DFT results

When NbMg2N3 (Cmc2_1) is calculated with r2SCAN, the gap slope with pressure is -2.6 meV/GPa, the calculated gap slope with log volume is 0.30 eV, the calculated least direct gap slope with log volume is -0.65 eV and the hydrostatic bulk modulus is 118 GPa.
We ran r2SCAN on In2AgY2 (C2/m) and found that its resistivity times mean free path along worst axis is 41.6 ×10⁻¹⁶ Ω m².
We ran r2SCAN+rVV10 on Nb2Cs3Br9 (P6_3/mmc) and found that its mean electron mass is 28.00 electron masses.
We ran r2SCAN on TaYSr2O6 (C2/m) and found that its calculated least direct gap is 4.45 eV and its calculated band gap with spin-orbit coupling is 4.30 eV. As measured, TaYSr2O6 (P21/c) has an optical gap of 4.7 eV (at room temperature, from the onset of optical absorption).
We ran r2SCAN on VWCr (Cmcm) and found that its permittivity at 633 nm (ε1) is 3.3 and its permittivity at 633 nm (ε2) is 28.
When Sr8P5Te (I-4) is calculated with r2SCAN+rVV10, the reflectance (450 nm) is 36 %, the reflectance (550 nm) is 25 %, the reflectance (633 nm) is 21 % and the reflectance (650 nm) is 20 %.
We ran r2SCAN on RhNa2O2F (P-3m1) and found that its distance to the next valence band is 0.00 eV.
When Ag4Sc3Ca (P4/mmm) is calculated with r2SCAN, the plasma frequency is 4.85 eV, the rms Fermi velocity is 5.09 ×10⁵ m/s, the resistivity times mean free path is 11.1 ×10⁻¹⁶ Ω m², the lowest plasma frequency is 4.81 eV, the highest plasma frequency is 4.87 eV and the resistivity times mean free path along best axis is 10.9 ×10⁻¹⁶ Ω m².
We ran r2SCAN+rVV10 on C8H5ClN4 (P-1) and found that its field gradient Vzz (Cl) is 34.6 ×10²¹ V/m², its field gradient's asymmetry (Cl) is 0.25, its quadrupole coupling size (Cl) is 68.4 MHz and its highest NQR line (Cl) is 34.6 MHz.
We ran r2SCAN on CrLaPoO6 (P-31c) and found that its electron mass (in the ab plane) is 4.3 m_e and its electron mass (along c) is 3.5 m_e.
We ran r2SCAN on SrPdPtAl5 (Imm2) and found that its permittivity at 633 nm (ε1) is -3.4 and its permittivity at 633 nm (ε2) is 16.
When Tl3NaCs2Br6 (C2/m) is calculated with r2SCAN+rVV10, the distance to the next valence band is 0.00 eV.